Simulation summary

With rev-vdW-DF2, we obtain for ZrWS4 (P2/m) a density of 5.735 g/cm³, a mean distance to the nearest neighbour of 2.462 Å, a lattice constant a of 5.819 Å, a lattice constant b of 3.395 Å, a lattice constant c of 5.911 Å and a β of the conventional cell of 90.23 °.
With MACE-MPA-0 (machine-learned potential), we obtain for GeSnSTe (P4/mmm) a volume of 26.4 Å³ per atom.
Calculations on Zr2InC MAX phase with PBEsol yield a density of states within about 0.2 eV of the Fermi level of 0.281 states/eV per atom.
With HSEsol, we obtain for AgAlSSe (R3m) (-3% biaxial strain in the (0001) plane) a calculated smallest direct gap of 0.700 eV.
With MACE-MPA-0 (machine-learned potential), we obtain for 2H-CuInO2 (P6_3/mmc) (ε_biax = -2.4% in the (0001) plane) (remark: without LO-TO splitting) a highest zone-center phonon of 645 cm⁻¹. When unstrained CuInO2 (3-layer polytype, R-3m) is measured, the highest zone-centre phonon is 678 cm⁻¹ (powder, Raman).
Calculations on a 2D slab of PtSe2 (uniaxial strain ε_yy = -2.4%, y in-plane and ⊥ shortest lattice vector) with HSE06 yield a calculated band gap of 1.82 eV.
With optB88-vdW, we obtain for Tc2Al (I4/mmm) a volume of 14.3 Å³ per atom.
Calculations on WC (P63mc) with PBE yield a density of states within about 0.2 eV of the Fermi level of 0.237 states/eV per atom.
With PET-OMat-S (machine-learned potential), we obtain for Hg5S3Se2 (I-4m2) an elastic constant C44 of 23.86 GPa, a Poisson's ratio (Hill average) of 0.342, a longitudinal speed of sound in a polycrystal of 3.011 km/s, a transverse speed of sound in a polycrystal of 1.474 km/s and an elastic Debye temperature of 161.5 K.
With PBE, we obtain for Sr2Pt5Cd5 (P-6m2) a density of states within about 0.4 eV of the Fermi level of 0.408 states/eV per atom.
Calculations on GaAlO3 (Cm) with LAK (remark: doubtful: it includes the strain energy of another functional's geometry) yield a formation energy of -2.75 eV per atom.
With LDA, we obtain for Ta3B2Si (P-3m1) (keeping the Ta3C2Si lattice) a density of states within about 0.2 eV of the Fermi level of 0.567 states/eV per atom.